Computed values

SrAuO2 (P4/mmm) / SCAN / volume 15 Å3/atom
CuGe₂P₃ (Imm2, No. 44) / LDA / volume 19 Å3/atom
Pd₂Si (palladium silicide) (P4/nmm, No. 129) / r2SCAN / volume 15 Å3/atom [lab value: Pd2Si (P-62m): volume = 13.94 Å³/atom (diffraction)]
RuFrF₆ (R-3, No. 148) / HISS / volume 20 Å3/atom
MgLi₂Br₃Cl (Amm2, No. 38) / PET-OMat-S (machine-learned potential) / volume 23 Å3/atom
α-VSr₂O₄ (I4/mmm, No. 139), +2.4% equibiaxial strain in (100) / r2SCAN / volume 14 Å3/atom [lab value: unstrained VSr2O4 (I4/mmm): volume = 13.22 Å³/atom (diffraction)]
Zr4InSiN2 (P-6m2) / PBEsol / volume 16 Å3/atom
TiMoAlN (P-6m2) / LDA / volume 13 Å3/atom